Calculated properties

Q: What does HSE give for MgZrRhIn in F4̄3m, No. 216?
A: The calculated smallest direct gap is 1.607 eV and the hole mass (harmonic mean over directions) is 0.706 m_e.

Q: What does GW (G₀W₀@r2SCAN) give for KHBr2 in I4/mcm?
A: The calculated smallest direct gap is 6.963 eV.

Q: What does evGW0@r2SCAN give for Sn₃Pb₅O₈ in Cm, No. 8?
A: The calculated smallest direct gap is 2.462 eV.

Q: What does GLLB-SC give for calcium thiosilicate (Ca₂SiS₄) in P2₁/m, No. 11 (with the lattice vectors of Sr₂SiS₄)?
A: The calculated smallest direct gap is 5.286 eV.

Q: What does DD-RSH-CAM give for carbon dioxide phase III?
A: The calculated smallest direct gap is 12.80 eV.

Q: What does HSE give for CaV₂O₄ in Cmcm, No. 63 (remark: not the ground state; doubtful)?
A: The calculated smallest direct gap is 0.402 eV.
When CaV2O4 (Pnma) is measured, the optical gap is 0.07 eV (onset of optical conductivity, optical conductivity from reflectivity).

Task: estimate the GGA-PBEsol result for a two-dimensional (2D) nanosheet of aluminum monoselenide (AlSe) (isotropic in-plane strain of -1%).
Answer: calculated smallest direct gap 2.634 eV

Task: estimate the HSE result for CuScTe₂ in I4̄2d, No. 122.
Answer: calculated smallest direct gap 2.074 eV

Q: What does HSE give for SiGe4 in R-3m (+1% biaxial strain in the (11-20) plane)?
A: The calculated smallest direct gap is 0.920 eV.
When Si0.2Ge0.8 (hexagonal (lonsdaleite, 2H) random alloy, P63/mmc) is measured, the band gap is 0.57 eV (nanostructure, 4 K, photoluminescence).

Q: What does r²SCAN give for Cd₃Zn₂STe₄ in Cm, No. 8 (at a pressure of 3 GPa)?
A: The calculated smallest direct gap is 1.377 eV.

Task: estimate the HSE result for chalcopyrite AgGaS2 in I-42d (+3.6% biaxial strain in the (100) plane).
Answer: calculated smallest direct gap 2.168 eV, hole mass (harmonic mean over directions) 0.622 m_e and median energy of the optical transitions 6.842 eV
As measured, unstrained AgGaS2 (I-42d) has a band gap of 2.67 eV.

Task: estimate the HISS result for Cd₅Hg₃Se₆Te₂ in R3m, No. 160.
Answer: calculated smallest direct gap 0.540 eV